Calculated properties

formula & space group & system & experimental value & method & remark & result \\
\hline
rock-salt lithium bromide & Fm-3m, no. 225 & neutral bromine vacancy, calculated in a cell of 54 atoms & undoped LiBr (Fm-3m): band gap = 7.6 eV & HSE06@PBE & - & theoretical widest band gap in the vicinity of the Fermi level 3.756 eV; theoretical energy separation between the highest filled and lowest empty states 1.065 eV; total spin magnetic moment of the cell 1 μB; maximum spin magnetic moment on a single atom 0.012 μB \\
Zn3S2Se & Cm, no. 8 & - & - & r2SCAN+D4 & - & theoretical widest band gap in the vicinity of the Fermi level 2.288 eV; theoretical energy separation between the highest filled and lowest empty states 2.288 eV \\
ordered GeS0.25Se0.75 & Pm, no. 6 & neutral selenium antisite on the germanium site (site 3 of 4), calculated in a cell of 32 atoms & GeS0.25Se0.75 (alloy, Pnma): band gap = 1.27 eV (nanostructure, diffuse reflectance) & rVV10 & - & theoretical widest band gap in the vicinity of the Fermi level 0.588 eV; theoretical energy separation between the highest filled and lowest empty states 0.588 eV \\
ZrHfSi2O8 & I-4m2, no. 119 & antimony incorporated on the silicon sublattice (site 2 of 2), Sb doping level: 16.7% & - & PBE & doubtful: the moment doesn't fit the electron count, so bands are partly filled on this k-mesh & theoretical widest band gap in the vicinity of the Fermi level 2.394 eV; theoretical energy separation between the highest filled and lowest empty states 0.000 eV \\
chalcopyrite CuAlSe2 & I-42d & neutral Al-on-Cu antisite, 32-atom cell & undoped CuAlSe2 (I-42d): band gap = 2.72 eV (298 K, direct) & vdW-DF-cx & - & theoretical widest band gap in the vicinity of the Fermi level 0.877 eV; theoretical energy separation between the highest filled and lowest empty states 0.000 eV \\
CdIn2O4 & I41/amd & Al substituting for In, 1 in 8 & - & PBE0@PBE & - & theoretical widest band gap in the vicinity of the Fermi level 3.075 eV; theoretical energy separation between the highest filled and lowest empty states 3.075 eV \\
PbSb2O3S3 & Cm & - & - & HSE06@PBE & - & theoretical widest band gap in the vicinity of the Fermi level 2.807 eV; theoretical energy separation between the highest filled and lowest empty states 2.807 eV \\
YLiSe2 & R-3m, no. 166 & zirconium incorporated on the yttrium sublattice, Zr doping level: 25% & - & HSE03 & - & theoretical widest band gap in the vicinity of the Fermi level 1.689 eV; theoretical energy separation between the highest filled and lowest empty states 0.000 eV \\
ordered Si0.5Ge0.5 & C2/c, no. 15 & - & Si0.5Ge0.5 (alloy, amorphous): optical gap = 1.45 eV (film, hydrogenated a-Si,Ge:H, about 50 at.% Ge, glow discharge, Tauc plot) & GFN1-xTB (tight binding) & - & theoretical widest band gap in the vicinity of the Fermi level 0.307 eV; theoretical energy separation between the highest filled and lowest empty states 0.307 eV \\
ordered In1.5Ga0.5O3 & R3, no. 146 & titanium incorporated on the gallium sublattice, substitution level 1/4 & - & LDA & - & theoretical widest band gap in the vicinity of the Fermi level 1.112 eV; theoretical energy separation between the highest filled and lowest empty states 0.000 eV \\
GeSb2Se2Te2 & - & neutral antimony antisite on the germanium site in a sheet, calculated in a cell of 28 atoms & - & PBE & - & theoretical widest band gap in the vicinity of the Fermi level 0.694 eV; theoretical energy separation between the highest filled and lowest empty states 0.000 eV \\
M'-type yttrium tantalate & - & neutral yttrium vacancy, calculated in a cell of 24 atoms & YTaO4 (P2/c): optical gap = 5.1 eV (at an unstated temperature, from absorption and luminescence, on a powder) & HSE06@PBE & - & theoretical widest band gap in the vicinity of the Fermi level 3.409 eV; theoretical energy separation between the highest filled and lowest empty states 0.993 eV; total spin magnetic moment of the cell 3 μB; maximum spin magnetic moment on a single atom 0.311 μB \\
InGa4As5 & Cm & - & Ga0.8In0.2As (alloy, F-43m): band gap = 1.13 eV (film, 300 K, direct, epitaxial single crystal on (100) GaAs, n = 1e17 to 1e18 cm-3, electroreflectance) & HSE06 & - & theoretical widest band gap in the vicinity of the Fermi level 0.458 eV; theoretical energy separation between the highest filled and lowest empty states 0.458 eV \\
W2ZnMgO8 & P2, no. 3 & - & - & PBE0 & - & theoretical widest band gap in the vicinity of the Fermi level 5.312 eV; theoretical energy separation between the highest filled and lowest empty states 5.312 eV \\
Ga8P3As3Sb2 & Pm, no. 6 & - & - & mBJ & - & theoretical widest band gap in the vicinity of the Fermi level 0.969 eV; theoretical energy separation between the highest filled and lowest empty states 0.969 eV \\
Cs2Ge2Cl3Br3 & Cm, no. 8 & neutral bromine antisite on the chlorine site (1-fold site), calculated in a cell of 30 atoms & - & PBE0@PBE & - & theoretical widest band gap in the vicinity of the Fermi level 1.874 eV; theoretical energy separation between the highest filled and lowest empty states 1.874 eV \\